compound, space group, system, method, remark, result, experiment
LaPb2TaO6, C2/m, -1.5% biaxial strain in the (001) plane, MACE-MPA-0 (machine-learned potential), -, volume 15.7 Å3/atom, -
Cr2NbMoN4, P3m1, +1% biaxial strain in the (0001) plane, vdW-DF-C09, -, "near-Fermi-level density of states (DOS, window half-width ≈ 0.2 eV) 0.494 states/eV per atom", -
RuRhAgAl, F-43m, -, SevenNet-0 (machine-learned potential), without LO-TO splitting, maximum zone-center phonon frequency (no LO-TO splitting) 221 cm⁻¹, -
WMoSe4, -, sheet, DFT-PBEsol, -, cell parameter a 3.269 Å; unit cell dimension b 5.663 Å; mean NN distance 2.518 Å; height difference Δz between the highest and lowest atoms 3.338 Å; shortest center-to-vertex distance in the W coordination polyhedron 2.517 Å; longest W bond length in the first coordination shell 2.522 Å, -
ZrCo3B2, P6/mmm, -, DFT (LDA), doubtful: it includes the strain energy of another functional's geometry, formation enthalpy -0.66 eV atom⁻¹, -
FeC2N2S2, P-1, +0.8% biaxial strain in the (001) plane, rVV10, -, largest atomic spin magnetic moment 1.592 Bohr magnetons; E(ε) − E(0) 0.687 meV/atom; average in-plane stress (tensile positive) 0.903 GPa, "unstrained FeC2N2S2 (C2/m): ordered moment = 4.95 μB (for Fe, 10 K, neutron powder diffraction)"
Ge3Ta5C5Sn3, P3m1, at 4 GPa, rev-vdW-DF2, -, volume 17.2 Å3/atom, -
HfNbO4, Cmmm, -, DFT-PBE, -, "near-Fermi-level density of states (DOS, window half-width ≈ 0.2 eV) 0.490 states/eV per atom", -
HfTi2VS8, Pmmm, -2% biaxial strain in the (100) plane, DFT-PBE, -, largest atomic spin magnetic moment 1.036 Bohr magnetons; E(ε) − E(0) 6.499 meV/atom; average in-plane stress (tensile positive) -2.667 GPa, -
M'-LuTaO4, P2/c, +0.5% uniaxial strain along [010], SevenNet-l3i5 (machine-learned potential), -, E(ε) − E(0) 0.083 meV/atom; uniaxial tensile stress (negative in compression) 0.479 GPa, -
HfOs2, P6_3/mmc, "+1.5% uniaxial strain along [11-20], other dimensions held", DFT-PBE, -, "near-Fermi-level density of states (DOS, window half-width ≈ 0.4 eV) 0.917 states/eV per atom; E(ε) − E(0) 4.969 meV/atom; uniaxial tensile stress (negative in compression) 6.029 GPa", -
Na2TaNbO6, R3, -, TPSS, doubtful, hole effective mass mh* harmonically averaged over directions 3.114 mₑ, -
CrSe2, -, "two-dimensional (2D) nanosheet, +2% uniaxial strain in its plane, at right angles to a shortest lattice vector", DFT-r2SCAN, -, work function Φ 6.10 eV, -
Cd3Al2SnO8, Cm, -, DFT (LDA), -, calculated energy band gap 0.87 eV, -
Ti2VCN2, P-3m1, "+1.6% uniaxial strain along [0001], other dimensions held", DFT-PBE, doubtful, "near-Fermi-level density of states (DOS, window half-width ≈ 0.2 eV) 0.496 states/eV per atom; E(ε) − E(0) 3.663 meV/atom; uniaxial tensile stress (negative in compression) 7.818 GPa", -
LiNbO3, P2_1/c, +1.5% uniaxial strain along [010], PET-MAD-S 1.6 (machine-learned potential), -, E(ε) − E(0) 0.789 meV/atom; uniaxial tensile stress (negative in compression) 1.484 GPa, -
zinc-blende ZnS, -, +0.5% biaxial strain in the (001) plane, CHGNet 0.3.0 (machine-learned potential), -, volume 20.3 Å3/atom, unstrained ZnS (F-43m): volume = 20.51 Å³/atom (diffraction)
zinc-blende CdTe, -, -, PET-OMat-S (machine-learned potential), doubtful: it includes the strain energy of another functional's geometry, total energy per atom referenced to the wurtzite (B4) structure -0.65 meV/atom, -
TaSnS2Se2, -, sheet, DFT (LDA), -, formation enthalpy -0.61 eV atom⁻¹, -
SiC, P6_3/mmc, -, DFT-PBEsol, -, ρ 3.047 g cm⁻³; mean NN distance 1.759 Å; cell parameter a 3.071 Å; lattice parameter c 10.70 Å; average C-site bond length (4 nearest neighbors) 1.829 Å, "SiC (hexagonal, P63mc): density = 3211 kg/m³ (298 K)"
ordered SnS1.25Se0.75, Cm, -3% biaxial strain in the (001) plane, HSE06@PBE, -, calculated lowest direct bandgap 1.094 eV, "unstrained SnS1.25Se0.75 (alloy, P-3m1): optical gap = 1.71 eV (300 K, piezoreflectance)"
Ge4Se3Te, Pm, -3.6% biaxial strain in the (001) plane, r2SCAN+rVV10, -, longest Te bond length in the first coordination shell 2.797 Å; (001) out-of-plane strain 1.709 %, -
cubic CdS, F-43m, -3% biaxial strain in the (111) plane, TPSS, -, calculated lowest direct bandgap 1.174 eV, "unstrained CdS (sphalerite, F-43m): band gap = 2.42 eV (298 K)"
YP, Fm-3m, -, DFT-PBEsol, -, volume 22.0 Å3/atom, volume = 22.69 Å³/atom (diffraction)